DFT results

According to PET-MAD-S 1.6+D3(BJ) (machine-learned potential), GaSe [#38] has a cell volume per atom of 24.4 Å³/atom. Measurements on GaSe (P63/mmc) find a volume of 24.13 Å³/atom (diffraction).
According to r²SCAN, Co5PtAl8 [#10] has a Pt–neighbour distance averaged over the 11 closest atoms of 2.629 angstrom and a Co–neighbour distance averaged over the 11 closest atoms of 2.556 angstrom.
According to r²SCAN, a NaGeSb(10-10) slab [#186] (t_film = 3.5 Å) (remark: doubtful: it includes the strain energy of another functional's geometry) has a surface energy γ of 0.43 J m⁻².
At the HSE level, Ag2Nb3Se6Te [#38] shows a computed E_gap of 0.00 eV.
At the GGA-PBEsol level, a Rh-on-Ni substitution (site 1 of 2) in Mg2Ni3O8 [#12] (substituted fraction x = 1/6) shows a net spin magnetic moment per cell of 0.991 μB and a max. atomic spin moment m_s of 0.477 μB.
According to WC, Bi2O2Se [#15] (remark: doubtful: it includes the strain energy of another functional's geometry) has a formation energy of -0.89 eV per atom. In the lab, Bi2O2Se (I4/mmm) shows a formation enthalpy of -437.7 kJ/mol (298 K, temperature dependence of measured decomposition pressure).
According to GGA-PBEsol, Sn substituting for Al in WFe4Al [F-43m] (1 in 4) (remark: doubtful: two programs disagree under PBEsol) has a net spin magnetic moment per cell of 23.2 μB.
At the DFT-LDA level, Sc2Rh4Ag2B [#139] shows a cell volume per atom of 14.2 Å³/atom.